At the DFT (r2SCAN) level, YCu4Ga8 (I4/mmm) shows an Im ε_inter at ħω = 3 eV of 16 and an Im ε_inter at ħω = 5 eV of 7.2. According to DFT (r2SCAN), intermetallic Ta2PtAl3 (R-3m, no. 166) has a V/N of 15.4 Å³ per atom. According to r2SCAN+rVV10, C8H8Br2 (P2_1/c, no. 14) has a V/N of 11.1 Å³ per atom. When it is measured, the volume is 12.01 Å³/atom (297 K, diffraction). According to DFT (r2SCAN), intermetallic MnFeAl (Pnma, no. 62) has a Mn 3d PDOS at EF (states/eV/Mn atom) of 0.33, a Fe 3d PDOS at EF (states/eV/Fe atom) of 0.46 and an Al 3p PDOS at EF (states/eV/Al atom) of 0.18. According to r2SCAN+rVV10 shifted to the HSE06 gap, TlRuH2F8 (C2/m) has a refractive index at 589 nm in a direction 18° from the a axis of 1.71, a 589 nm refractive index along an indicatrix axis inclined at 15° to b of 1.72 and a n (E ∥ c, λ = 589 nm) of 2.00. At the DFT (r2SCAN) level, Ca2Ba3Si2N6 (C2/c, no. 15) shows a bulk modulus K of 83 GPa. At the DFT (r2SCAN) level, intermetallic CrFe8 (I4/mmm, no. 139) shows a width of the photon-energy range with hyperbolic dispersion of 0.00 eV and a mean imaginary dielectric constant ε₂ due to interband transitions at wavelengths of 800 to 2500 nm of 40. At the DFT (r2SCAN) level, tantalum cobalt zinc boride (Ta2Co5ZnB2) (P4/mbm, no. 127) shows a maximum sphere-projected spin moment of 0.92 Bohr magnetons and a stabilization energy of the best altermagnetic state over the best competing magnetic state of -26 meV per magnetic atom. According to DFT (r2SCAN), magnesium nickel antimonide (MgNi9Sb2) (P4/mmm, no. 123) has a magnetisation μ0M of 0.073 T and a spin polarisation at the Fermi level of -40 %. According to DFT (r2SCAN), cobalt indium protactinium sulfide (CoInPaS3) (Cmcm, no. 63) has a ⟨V_Bader⟩(Co) of 12.8 Å3, a ⟨V_Bader⟩(In) of 28.0 Å3, a ⟨V_Bader⟩(Pa) of 18.9 Å3 and a ⟨V_Bader⟩(S) of 26.1 Å3. According to DFT (r2SCAN), titanium palladium antimonide (TiPd8Sb2) (Immm, no. 71) has a plasma frequency of 2.64 eV, an rms band velocity at the Fermi level of 4.02 ×10⁵ m/s, an electrical resistivity times electron MFP of 32.3 ×10⁻¹⁶ Ω m², an ωp,min of 2.14 eV, a largest principal value of ωp of 3.20 eV and a resistivity–mean free path product along the best axis of 23.0 ×10⁻¹⁶ Ω m². According to r2SCAN+rVV10, francium yttrium zinc selenide (FrYZnSe3) (Cmcm, no. 63) has a principal EFG component Vzz at the Fr site of 14.9 ×10²¹ V/m², an electric field gradient asymmetry η at the francium nucleus of 0.52, a principal EFG component Vzz at the Y site of 3.00 ×10²¹ V/m², an electric field gradient asymmetry η at the yttrium nucleus of 0.24, a principal EFG component Vzz at the Zn site of -3.84 ×10²¹ V/m² and an electric field gradient asymmetry η at the zinc nucleus of 0.17. According to DFT (r2SCAN), vanadium gallium carbide (V2GaC) (R3m, no. 160) has a 11 component of the elastic stiffness tensor in Voigt notation of 360 GPa, a 12 component of the elastic stiffness tensor in Voigt notation of 82.2 GPa, a 13 component of the elastic stiffness tensor in Voigt notation of 118 GPa, a 33 component of the elastic stiffness tensor in Voigt notation of 346 GPa, a 44 component of the elastic stiffness tensor in Voigt notation of 143 GPa and a 14 component of the elastic stiffness tensor in Voigt notation of -19.3 GPa. According to DFT (r2SCAN), intermetallic LaMg3Rh4 (P4/mmm, no. 123) has a bulk modulus K of 112 GPa. According to r2SCAN+rVV10, Th4GeAsSe2 (P2/m, no. 10) has an Im ε_inter at ħω = 3 eV of 6.8 and an Im ε_inter at ħω = 5 eV of 8.7. At the DFT (r2SCAN) level, intermetallic Ba6Sr3Mg (P2_1/m, no. 11) shows a calculated bandgap of 0.00 eV.